{"formula": "CaSr2O3", "sg": "Fddd", "case": "substitutional antimony impurity at the calcium site, 1/4 substitution", "xc": "HSE06", "calculated maximum gap around the Fermi energy [eV]": 3.729, "calculated E_gap (HOMO-LUMO) [eV]": 0.000}
{"formula": "Ruddlesden-Popper ZrBa2O4", "case": "substitutional gold impurity at the zirconium site, 1/5 substitution", "xc": "DD-r²SCANH", "remark": "doubtful", "calculated maximum gap around the Fermi energy [eV]": 2.645}
{"formula": "ilmenite-type MnNaCl3", "case": "neutral vacancy on the manganese sublattice, 30-atom supercell", "xc": "HSE06", "remark": "doubtful", "calculated maximum gap around the Fermi energy [eV]": 1.575}
{"formula": "β-SrCN2", "sg": "R-3m", "case": "As substituting for N, 1 in 16", "xc": "HSE06", "calculated maximum gap around the Fermi energy [eV]": 3.783, "calculated E_gap (HOMO-LUMO) [eV]": 3.783}
{"formula": "Ba4P2S", "sg": "I41/amd", "xc": "M08-HX", "calculated maximum gap around the Fermi energy [eV]": 2.874, "calculated E_gap (HOMO-LUMO) [eV]": 2.874}
{"formula": "In2RaP2", "sg": "P63/mmc", "case": "substitutional lead impurity at the indium site, 1/12 substitution", "xc": "CAM-B3LYP", "calculated maximum gap around the Fermi energy [eV]": 0.350, "calculated E_gap (HOMO-LUMO) [eV]": 0.000}
{"formula": "SnSrSeTe", "sg": "Pmm2", "case": "substitutional lanthanum impurity at the strontium site, 1/8 substitution", "xc": "HSE06", "calculated maximum gap around the Fermi energy [eV]": 0.823, "calculated E_gap (HOMO-LUMO) [eV]": 0.000}
{"formula": "Mg2CuInSe4", "sg": "Cm", "case": "neutral Se vacancy (next to 1 In and 3 Mg), 32-atom cell", "xc": "HSE06", "remark": "doubtful", "calculated maximum gap around the Fermi energy [eV]": 0.840}
{"formula": "GaB4As5", "sg": "Cm", "case": "substitutional zinc impurity at the gallium site, 1/5 substitution", "xc": "TASK", "remark": "doubtful: the moment doesn't fit the electron count, so bands are partly filled on this k-mesh", "calculated maximum gap around the Fermi energy [eV]": 0.536, "calculated E_gap (HOMO-LUMO) [eV]": 0.000}
{"formula": "delafossite ScCuO2", "sg": "R-3m", "case": "Hf substituting for Cu, 1 in 7", "xc": "r²SCAN", "calculated maximum gap around the Fermi energy [eV]": 0.962, "calculated E_gap (HOMO-LUMO) [eV]": 0.000, "experiment": "undoped ScCuO2 (3-layer polytype, R-3m): optical gap 3.88 eV (powder, UV-vis absorption spectra)"}
{"formula": "Cd3S2Te", "sg": "Fdd2", "xc": "HISS", "calculated maximum gap around the Fermi energy [eV]": 2.016, "calculated E_gap (HOMO-LUMO) [eV]": 2.016}
{"formula": "Mn2MgP2O8F2", "sg": "P1", "case": "neutral vacancy on the fluorine sublattice (next to 1 Mg and 1 Mn), 30-atom supercell", "xc": "DD-PBE0", "remark": "doubtful", "calculated maximum gap around the Fermi energy [eV]": 2.696, "calculated E_gap (HOMO-LUMO) [eV]": 2.696}
{"formula": "Al6AsSb5", "sg": "Cm", "case": "neutral antimony-on-aluminum antisite defect (site 3 of 6), 48-atom supercell", "xc": "HSE06", "calculated maximum gap around the Fermi energy [eV]": 0.656, "calculated E_gap (HOMO-LUMO) [eV]": 0.547}
{"formula": "CdZn5S2Se4", "sg": "P1", "case": "Fe substituting for Zn (site 5 of 5), 1 in 10", "xc": "HSE06", "calculated maximum gap around the Fermi energy [eV]": 2.433, "calculated E_gap (HOMO-LUMO) [eV]": 2.433, "total magnetic moment per cell [Bohr magnetons]": 4, "maximum site-projected spin moment [Bohr magnetons]": 3.565}
{"formula": "CaC2N2S2", "sg": "C2/c", "xc": "r²SCAN", "calculated maximum gap around the Fermi energy [eV]": 3.821, "calculated E_gap (HOMO-LUMO) [eV]": 3.821}
{"formula": "ordered AlP0.5As0.5", "sg": "P-4m2", "case": "substitutional germanium impurity at the arsenic site, 1/8 substitution", "xc": "r²SCAN", "calculated maximum gap around the Fermi energy [eV]": 1.167, "calculated E_gap (HOMO-LUMO) [eV]": 0.000}
{"formula": "Cd2InSbO6", "sg": "R3", "case": "neutral Sb-on-Cd antisite (6-fold site), 30-atom cell", "xc": "HSE06", "calculated maximum gap around the Fermi energy [eV]": 1.366, "calculated E_gap (HOMO-LUMO) [eV]": 0.000}
{"formula": "Ga2TeSe", "case": "neutral Se vacancy in a sheet, 32-atom cell", "xc": "HISS", "calculated maximum gap around the Fermi energy [eV]": 1.358, "calculated E_gap (HOMO-LUMO) [eV]": 1.358}
{"formula": "stannite-type ZnCu2GeS4", "xc": "HSE06", "calculated maximum gap around the Fermi energy [eV]": 1.701, "calculated E_gap (HOMO-LUMO) [eV]": 1.701, "experiment": "band gap 2.25 eV (stannite, 300 K, direct)"}
{"formula": "ZrMoO5", "sg": "C2/c", "case": "Cl substituting for O (site 2 of 3), 1 in 20", "xc": "DD-r²SCANH", "remark": "doubtful", "calculated maximum gap around the Fermi energy [eV]": 3.293}
{"formula": "Ag2ClBr", "sg": "I-42d", "case": "I substituting for Cl, 1 in 8", "xc": "M08-SO", "calculated maximum gap around the Fermi energy [eV]": 4.801, "calculated E_gap (HOMO-LUMO) [eV]": 4.801}
{"formula": "chalcopyrite MgGeAs2", "xc": "HSE06", "calculated maximum gap around the Fermi energy [eV]": 1.514, "calculated E_gap (HOMO-LUMO) [eV]": 1.514}
{"formula": "chalcopyrite CdGeP2", "sg": "I-42d", "case": "Te substituting for P, 1 in 16", "xc": "HSE06", "calculated maximum gap around the Fermi energy [eV]": 1.335, "calculated E_gap (HOMO-LUMO) [eV]": 0.000, "experiment": "undoped CdGeP2 (I-42d): band gap 1.8 eV"}
{"formula": "ordered Hf0.25Zr0.75SSe", "sg": "P1", "xc": "HSE06+D3(BJ)", "calculated maximum gap around the Fermi energy [eV]": 1.203, "calculated E_gap (HOMO-LUMO) [eV]": 1.203}